Simulation summary

Ba3ZrHf2O9 [#123] was studied in PBE+rVV10L, where its calculated VBM–CBM gap equals 3.27 eV. TiAl3N4 [#215] was studied in WC, where its calculated VBM–CBM gap equals 0.00 eV. Within DFT-r2SCAN, LiInAuSn [#216] is found to have a calculated VBM–CBM gap of 0.00 eV. HfSn3O8 [#65] was studied in DFT-PBE, where its calculated VBM–CBM gap equals 1.18 eV. Ge2SbGaTe5 [P3m1] (+3% biaxial strain in the (0001) plane, other dimensions held) was studied in DFT (LDA), where its calculated VBM–CBM gap equals 0.00 eV. Within DFT-PBE, AlBiFe2O6 [R3] (on the lattice of TiBiFe2O6) is found to have a calculated VBM–CBM gap of 0.72 eV. Within DFT-r2SCAN, Au2CuSn3 [#194] ((0001) biaxial strain, ε∥ = -2.25%, ε⊥ = 0) is found to have a calculated VBM–CBM gap of 0.00 eV. Mn5O8 [#12] (-2.4% uniaxial deformation along [010]) was studied in DFT-PBEsol, where its calculated VBM–CBM gap equals 0.00 eV. Within DFT-HSE06, Li3Fe3PdO8 [#166] (under biaxial strain of +1.6% in the (0001) plane) is found to have a calculated VBM–CBM gap of 2.64 eV. PdAuSn8 [#21] (under biaxial strain of +1% in the (001) plane) was studied in DFT-PBE, where its calculated VBM–CBM gap equals 0.00 eV. LaRhO3 (lanthanum rhodate) [#167] (same cell size and shape as LaCoO3) was studied in DFT-PBE, where its calculated VBM–CBM gap equals 0.59 eV. Measurements on unstrained LaRhO3 (Pnma) find a band gap of 1.35 eV. MgAu2C2 [P-3m1] was studied in DFT-PBEsol, where its calculated VBM–CBM gap equals 0.00 eV. Within PBE+D3(BJ), ordered MoS0.5Se1.5 [#10] (shear strain of +1.5% between the [010] and [001] directions) is found to have a calculated VBM–CBM gap of 0.67 eV. Ga3N2P [#186] was studied in AM05, where its calculated VBM–CBM gap equals 0.00 eV. La2SnN2S2 [P-6m2] was studied in DFT-HSE06 (remark: doubtful: the step to a band edge, which was taken from another method's bands, may not hold here), where its calculated VBM–CBM gap equals 0.00 eV. Within HSE06@PBE, LaYGa2O6 [P4/mmm] is found to have a calculated VBM–CBM gap of 4.74 eV. Within HSEsol, NiCl2 (nickel chloride) [#12] (remark: not the ground state) is found to have a calculated VBM–CBM gap of 3.91 eV. Experiment gives NiCl2 (R-3m) a band gap of 4.7 eV. Within HSE06@PBE, schuetteite (Hg3SO6) [#152] (under biaxial strain of +2.4% in the (0001) plane) is found to have a calculated VBM–CBM gap of 1.81 eV. Hf2Ta3NbC6 [Pm] (-1% biaxial strain in the (001) plane) was studied in DFT-PBEsol, where its calculated VBM–CBM gap equals 0.00 eV. GeO2 (germanium dioxide) [#119] (under biaxial strain of +1% in the (100) plane) was studied in HSE06@PBE, where its calculated VBM–CBM gap equals 5.20 eV. As measured, unstrained GeO2 (rutile, P42/mnm) has a band gap of 4.6 eV (single crystal, spectroscopic ellipsometry). ordered Mg0.5Cd0.5S0.5Se0.5 [#160] ([0001] axis strained by +2.4%, remaining dimensions unchanged) was studied in HSE06@PBE, where its calculated VBM–CBM gap equals 2.50 eV. Within AM05, ordered Ta0.5Nb0.5Co2 [#166] is found to have a calculated VBM–CBM gap of 0.00 eV. Within DFT-HSE06, a sheet of GeBi2STe3 is found to have a calculated VBM–CBM gap of 0.64 eV. ordered In0.5GaAl0.5O3 [#146] was studied in GW (G0W0@PBE), where its calculated VBM–CBM gap equals 4.42 eV. ordered Ge2.5Si0.5N4 [#82] was studied in HSE06@PBE, where its calculated VBM–CBM gap equals 3.71 eV. KYPdO3 [#44] was studied in revPBE, where its calculated VBM–CBM gap equals 0.87 eV. A free-standing 2D crystal of W3S4Se2 was studied in DFT-HSE06, where its calculated VBM–CBM gap equals 2.42 eV. Within DFT (LDA), Sc3GaAl2N6 [#38] is found to have a calculated VBM–CBM gap of 1.42 eV. Within TASK, HgBr2 [P42/nmc] is found to have a calculated VBM–CBM gap of 2.50 eV. Experimentally, HgBr2 (Cmc21) has a band gap of 3.5 eV (end member of Hg(Br,I)2 series). HfAg5Sn2 [#25] (under biaxial strain of +2% in the (100) plane) was studied in DFT-PBEsol, where its calculated VBM–CBM gap equals 0.00 eV. ZrPtS4 [#13] (under 1 GPa) was studied in HSE06@PBE, where its calculated VBM–CBM gap equals 1.41 eV. ordered Na0.5Li0.5TaO3 [#146] (under biaxial strain of -1% in the (10-10) plane) was studied in HSE06@PBE, where its calculated VBM–CBM gap equals 5.18 eV.